## InGa2Al3Sb6 (space group P3m1), at 4 GPa
HSEsol results
computed E<sub>g</sub> (direct): 1.012 eV

## As<sub>2</sub>In<sub>4</sub>PSb (space group P-4m2)
r²SCAN+D3(BJ) results
remark: doubtful: the gap is so narrow that the bands may be crossed or inverted
computed E<sub>g</sub> (direct): 0.144 eV

## Li<sub>4</sub>NbO<sub>12</sub>Ta<sub>3</sub> (space group Im-3m)
HISS results
computed E<sub>g</sub> (direct): 4.315 eV

## ordered Sn<sub>0.25</sub>Si<sub>0.75</sub> (space group Pmmn), -2.25% biaxial strain in (010), no Poisson relaxation
GW (G0W0 from r²SCAN) results
computed E<sub>g</sub> (direct): 0.783 eV

## chalcopyrite MgSiN2 (space group I-42d), +1% biaxial strain in the (001) plane
r2SCAN meta-GGA results
computed E<sub>g</sub> (direct): 4.257 eV
measured: MgSiN2 (Pna21): smallest direct gap 6.35 eV (film, optical transmittance)

## InS (space group Pnnm), +1% biaxial strain in (001), no Poisson relaxation
HSE06 hybrid DFT results
computed E<sub>g</sub> (direct): 2.488 eV
measured: unstrained InS (orthorhombic, Pnnm): smallest direct gap 2.58 eV (single crystal, 10 K, optical absorption)

## K<sub>2</sub>Se<sub>5</sub>Sn<sub>2</sub>Te (space group P1)
HSE06 hybrid DFT results
computed E<sub>g</sub> (direct): 1.971 eV

## CdZn3Se3Te (space group Cm), -1.5% uniaxial strain along [001]
r²SCAN+SOC results
computed E<sub>g</sub> (direct): 0.743 eV

## Mg<sub>2</sub>P<sub>2</sub>Sr (space group P-3m1), +2.4% [0001] uniaxial strain
r2SCAN meta-GGA results
computed E<sub>g</sub> (direct): 2.583 eV

## HfS<sub>2</sub> (space group R-3m)
r²SCANh results
computed E<sub>g</sub> (direct): 2.934 eV

## Al<sub>4</sub>N<sub>3</sub>P (space group P-43m)
HSE06 hybrid DFT results
computed E<sub>g</sub> (direct): 0.730 eV

## CaSi<sub>2</sub> (space group P4<sub>3</sub>32), at the lattice parameters of BaSi<sub>2</sub>
TASK results
remark: doubtful: the gap is so narrow that the bands may be crossed or inverted
computed E<sub>g</sub> (direct): 0.124 eV

## HfS<sub>6</sub>Se<sub>4</sub>Sn<sub>4</sub> (space group P3m1), (0001) biaxial strain, ε = +1.5%
HSE06+D3(BJ) results
computed E<sub>g</sub> (direct): 1.648 eV

## Cl<sub>2</sub>FrK<sub>2</sub>ORb (space group I4mm)
HSE06 hybrid DFT results
computed E<sub>g</sub> (direct): 2.181 eV

## Al<sub>2</sub>GaIn<sub>2</sub>N<sub>5</sub> (space group R3m)
DD-r²SCANH results
computed E<sub>g</sub> (direct): 2.356 eV

## CsZnTlF4 (space group I4mm), +3% uniaxial strain along [001]
HSE06 hybrid DFT results
computed E<sub>g</sub> (direct): 5.647 eV

## Al<sub>4</sub>InP<sub>4</sub>Sb (space group R3m), -3% [11-20] uniaxial strain
HSE06 hybrid DFT results
computed E<sub>g</sub> (direct): 1.234 eV

## Br<sub>4</sub>Cs<sub>2</sub>InNa (space group P2/m)
HSE06 hybrid DFT results
computed E<sub>g</sub> (direct): 3.764 eV

## BrTeTl<sub>3</sub> (space group C2/m), at the lattice parameters of Tl<sub>3</sub>TeCl
OFR2 results
computed E<sub>g</sub> (direct): 0.892 eV

## BGaNP (space group Pmc2<sub>1</sub>), -3.6% [100] uniaxial strain
GW (G0W0 from r²SCAN) results
computed E<sub>g</sub> (direct): 1.450 eV

## orthorhombic S<sub>2</sub>Si (space group Ibam), +3% [100] uniaxial strain
HSE06+D3 results
computed E<sub>g</sub> (direct): 4.470 eV

## BeAuVO4 (space group I-4)
HSE06 hybrid DFT results
computed E<sub>g</sub> (direct): 2.386 eV

## Ge<sub>4</sub>N<sub>4</sub>PtZn (space group P4<sub>2</sub>/mcm)
optB86b-vdW results
computed E<sub>g</sub> (direct): 1.577 eV

## Al<sub>2</sub>SSe<sub>2</sub> (space group Cc)
TASK results
computed E<sub>g</sub> (direct): 4.517 eV

## Mg<sub>2</sub>Sb<sub>2</sub>Sr (space group I4/mmm)
HSE06 hybrid DFT results
computed E<sub>g</sub> (direct): 1.378 eV
median ħω of optical transitions: 3.756 eV

## orthorhombic Se<sub>2</sub>Si, pressurized to 2 GPa
PBEsol+D3(BJ) results
computed E<sub>g</sub> (direct): 1.708 eV

## K3Au2Br (space group P4/mmm)
HLE16 results
computed E<sub>g</sub> (direct): 2.650 eV

## LaO<sub>2</sub>Rb (space group R3m), at the lattice parameters of CsLaO<sub>2</sub>
DSH results
computed E<sub>g</sub> (direct): 6.020 eV

## K2GaH5 (space group P4/mmm)
DFT (PBEsol) results
computed E<sub>g</sub> (direct): 1.395 eV

## PbS<sub>3</sub>TeZn<sub>3</sub> (space group P3m1)
r²SCAN0 results
computed E<sub>g</sub> (direct): 2.386 eV

## BaK<sub>2</sub>Mo<sub>2</sub>O<sub>8</sub> (space group R-3m)
r²SCAN0 results
computed E<sub>g</sub> (direct): 7.204 eV

## LiC<sub>2</sub>HO<sub>2</sub> (space group P-1)
HISS results
computed E<sub>g</sub> (direct): 5.220 eV